Computed values

Calculations on a (11-20)-oriented surface of SnGe3 (space group R3m) (slab thickness 8.3 Å, H-passivated) with GGA-PBEsol yield an electron affinity (EA) of 3.7 eV.

Calculations on a (101)-oriented surface of Si4C (space group I4_1/amd) (10.4 Å thick film) with MACE-MPA-0 (machine-learned potential) yield a γ_surf of 1.2 J/m^2.

Calculations on a neutral interstitial O atom in Zr5Ti3N4 (space group Pmm2) (calculated in a cell of 36 atoms) with LDA yield a DOS near EF (about ±0.4 eV) of 0.538 states/eV per atom.

Calculations on a nanosheet of Pt4S3Se3Te2 (space group Cm) (1-layer) with r2SCAN+D3(BJ) (remark: doubtful) yield an electron affinity (EA) of 5.2 eV.

With GGA-PBEsol, we obtain for RhAg8 (space group I4/mmm) (remark: without LO-TO splitting) a highest Γ-point phonon frequency of 171 1/cm.

With HSEsol, we obtain for a slab model of the (100) surface of BaRuIrAs2 (thickness ~8 Å, Cu replacing the outermost Ru atoms) a DOS near EF (about ±0.2 eV) of 0.273 states/eV per atom.

Calculations on Zr6ZnBiSb (space group P-6) with r²SCAN yield a formation enthalpy of -0.5 eV per atom.

With HSEsol, we obtain for a (100)-oriented surface of BaMg2Si2 (space group I4/mmm) (11.5 Å thick film) (remark: doubtful: it includes the strain energy of another functional's geometry) a γ_surf of 1.0 J/m^2.

With PET-OMAD-S (machine-learned potential), we obtain for a neutral La antisite on the Cu site (4-fold site) in CaLa2Cu4Si4 (space group Immm) (relative to the pure elements, supercell of 33 atoms) a defect formation energy of 1.5 eV.

Calculations on the (110) surface of TiS (space group I41md) (11.3 Å film) with r2SCAN+D3(BJ)-ATM yield a γ_surf of 1.8 J/m^2.

Calculations on the (11-20) surface of AgTlO2 (space group R-3m) (12.0 Å film) with HSE yield a VBM depth below vacuum of 5.8 eV.

With vdW-DF, we obtain for Mn at the Ni position in PdNiGe (space group P4/nmm) (substitution level 1/8) a DOS near EF (about ±0.4 eV) of 0.333 states/eV per atom, a spin polarization around the Fermi energy of -37.46 %, a total magnetic moment per cell of 2.53 μB and a maximum atom-resolved spin moment of 2.534 μB.

Calculations on a neutral Te vacancy (site 5 of 10) in HfVPd3Te10 (space group P1) (30-atom cell) with GGA-PBEsol yield a mean outward NN displacement Δr around the defect of 0.097 Å and a largest host-atom relaxation distance of 0.200 Å.

Calculations on a (100)-oriented surface of Zr2InAl (space group I-4m2) (4.1 Å thick film) with BLYP yield a DOS near EF (about ±0.2 eV) of 0.825 states/eV per atom.

Calculations on a neutral Zn antisite on the Pt site in Pt2PdZn4 (space group I4/mmm) (relative to the pure elements, supercell of 28 atoms) with HSE (remark: doubtful: it includes the strain energy of another functional's geometry) yield a defect formation energy of 1.7 eV.

Calculations on O at the Cl position in Rb2AgCuBr4Cl2 (space group I4/mmm) (substitution level 1/8) with r2SCANh yield a maximum atom-resolved spin moment of 0.219 μB.

With HSE, we obtain for a (010)-oriented surface of Ti3Ge (space group Cmcm) (9.1 Å thick film) a theoretical bandgap energy of 0.0 eV.

With HSE06+D3, we obtain for a nanosheet of Li2PdI6 (space group P-31m) (2-layer slab) an average nearest-neighbor distance of 2.729 Å, a thickness between the outermost atoms of 10.19 Å and a mean spacing of neighbouring layers of 7.038 Å.

With HSE, we obtain for the (100) surface of MgPd2 (space group Pnma) (10.9 Å film) a vacuum work function of 4.3 eV.

Calculations on a slab model of the (110) surface of MgY2Sc (thickness ~7 Å, Al replacing the outermost Mg atoms) with mBEEF yield a DOS near EF (about ±0.2 eV) of 1.251 states/eV per atom.

With HSE, we obtain for Pb at the Sn position in Ag6SnSb (space group P4/mmm) (substitution level 1/4) an energy of substitution of 0.2 eV.

With r2SCAN+D3(BJ), we obtain for I substituting for Te in HfTaSe3Te (space group P3m1) (1 in 4) a DOS near EF (about ±0.4 eV) of 0.325 states/eV per atom.

Calculations on Li2BrI (space group Cm) with r²SCAN (remark: doubtful) yield a hole effective mass (harmonic mean over directions) of 1.262 mₑ.

With HSE, we obtain for a (110)-oriented surface of Hg2As3Br (space group C2/c) (12.1 Å thick film) a theoretical direct gap Eg,dir of 1.759 eV.

With GGA-PBEsol, we obtain for Y4AuAl3 (space group P4/mmm) a DOS near EF (about ±0.4 eV) of 0.596 states/eV per atom.

With r²SCAN, we obtain for a neutral Fe-site vacancy in Hf2Fe3Sn (space group P6_3/mmc) (calculated in a cell of 36 atoms) a DOS near EF (about ±0.4 eV) of 0.628 states/eV per atom, a spin polarization around the Fermi energy of -17.62 % and a maximum atom-resolved spin moment of 2.579 μB.

Calculations on a neutral Ni-site vacancy (next to 11 Ni and 1 Si) in Ni8Si (space group I4/mmm) (calculated in a cell of 27 atoms) with r²SCAN yield a DOS near EF (about ±0.4 eV) of 1.000 states/eV per atom, a spin polarization around the Fermi energy of -56.37 %, a total magnetic moment per cell of 11.14 μB and a maximum atom-resolved spin moment of 0.584 μB.

Calculations on the (100) surface of Mn3Ga2Al2 (space group C2/m) (4.0 Å film) with N12 yield a DOS near EF (about ±0.2 eV) of 0.964 states/eV per atom, a spin polarization around the Fermi energy of -16.44 % and a maximum atom-resolved spin moment of 2.950 μB.

With PET-OMAD-S (machine-learned potential), we obtain for Ga2AlNP2 (space group P3m1) a formation enthalpy of -0.3 eV per atom.

With MACE-MPA-0 (machine-learned potential), we obtain for Zr6TeSSe10 (space group P1) (remark: doubtful: it includes the strain energy of another functional's geometry) an enthalpy of mixing ΔH_mix from the Cm end members Zr3SSe5 and Zr3TeSe5 of 1.695 meV per atom.

As measured, Ni2Si (Pnma) has a formation enthalpy of -141 kJ/mol (thermochemical value of Oelsen and Samson-Himmelstjerna). Calculations on Ni2Si (dinickel silicide) (space group P-62m) with HSE (remark: doubtful: it includes the strain energy of another functional's geometry) yield a formation enthalpy of -0.6 eV per atom.

With HSE, we obtain for a neutral Ti antisite on the P site in Ti5P3 (space group P6_3/mcm) (calculated in a cell of 32 atoms) a DOS near EF (about ±0.4 eV) of 0.556 states/eV per atom.